HSE06 run on rhombohedral NbInO₃ in #160 finished: calculated minimum direct energy gap = 1.52 eV
HSE06 run on SnO in P213 finished: calculated VBM–CBM gap = 2.81 eV; vs expt.: SnO (P4/nmm): band gap = 0.7 eV
optB86b-vdW run on Pt2Te3 in R-3m, no spin finished: heat of formation = -0.35 eV per atom
r2SCAN run on tetragonal Mn₂RbAsPo in #107 finished: max. AM spin splitting = 0.74 eV, mean altermagnetic spin-splitting energy ⟨ΔE⟩ = 0.268 eV, energy of the lowest non-altermagnetic order relative to the lowest altermagnetic order = 2.0 meV per magnetic atom
PBE run on orthorhombic FeZrSi₃ in #65 finished: V/N = 15.3 A^3/atom
r2SCAN run on rhombohedral AgF₃ in #167 finished: heat of formation = -1.17 eV per atom
r2SCAN run on YNbC2 in Pnma, no spin finished: crystal density = 6.12 g cm⁻³, cohesive energy = 6.98 eV per atom, DOS(E_F) = 0.264 per eV per atom
r2SCAN run on tetragonal PbCl₂ in #136 finished: calculated VBM–CBM gap = 3.47 eV; vs expt.: PbCl2 (orthorhombic, Pnma): band gap = 4.86 eV (5 K, from n=1 and n=2 excitons, assumed hydrogenic, exciton series)
r²SCAN+rVV10 run on rhombohedral ordered MoTe₁.₄Se₀.₆ in #160 finished: crystal density = 7.40 g cm⁻³, formation energy with respect to competing phases = 26 meV/atom, cohesive energy = 4.12 eV per atom
r2SCAN run on Li4GdHg4 in I4/mmm finished: magnetic moment per atom = 0.85 μB per atom
r2SCAN run on monoclinic RuMnCa₂O₆ in #14 finished: magnetic moment per atom = 0.10 μB per atom
r2SCAN run on monoclinic ScLiSiO₄ in #12 finished: bulk modulus B = 72 GPa; vs expt.: ScLiSiO4 (olivine, Pnma): bulk modulus = 118 GPa (single crystal, 300 K, isothermal, K' fixed at 4, high-pressure X-ray diffraction)
r²SCAN+rVV10 run on cubic PdCsBr₃ in #221 finished: V/N = 28.8 A^3/atom
r2SCAN run on hexagonal EuCl₃ finished: bulk modulus B = 34 GPa
r2SCAN run on trigonal Hf₂Ba₃GeO₉ in #164 finished: magnetic moment per atom = 0.00 μB per atom
r2SCAN run on GdGa2 in P42/mmc finished: heat of formation = -0.74 eV per atom; vs expt.: GdGa2 (P6/mmm): formation enthalpy = -218.4 kJ/mol (high-temperature direct synthesis calorimetry)